First-principles data

crystal	space group	case	method	remark	result	expt.
TiMoSi2	Pmm2	Ge_Si defect (next to 2 Mo, 6 Si and 4 Ti), substituted fraction x = 1/16	PBEsol	-	density of states within about 0.4 eV of the Fermi energy 0.461 states/eV per atom	-
Pb3SSeTe	Imm2	-	PBE	-	mean atomic volume 30.7 Å^3/atom	-
zinc-blende BeTe	-	Sb_Te defect, substituted fraction x = 1/16	MS2	-	theoretical largest energy gap near the Fermi level 2.131 eV; theoretical E_LUMO − E_HOMO 0.000 eV	undoped BeTe (zincblende, F-43m): band gap 2.7 eV
GaAlAsSb	P3m1	-	PET-OMat-S (machine-learned potential)	-	isotropic shear modulus μ (Hill approximation) 31.87 GPa; Hill Young's modulus EH 79.90 GPa; elastic constant C11 101.5 GPa; elastic constant C12 36.55 GPa; elastic constant C13 24.15 GPa; elastic constant C33 113.3 GPa	-
NbW2MoS8	P3m1	-	GFN1-xTB (tight binding)	-	density of states within about 0.4 eV of the Fermi energy 0.255 states/eV per atom	-
SnGe2STe2(010) surface	Cm	6.3 Å thin film	PBE	-	electron affinity 4.20 eV	-
half-Heusler TaCoSb	-	-	r2SCAN	doubtful	density of states within about 0.4 eV of the Fermi energy 0.963 states/eV per atom	-
ordered Ta0.5Nb0.5C(11-20) surface	R-3m	7.9 Å thin film	r2SCAN	-	work function φ 3.82 eV	-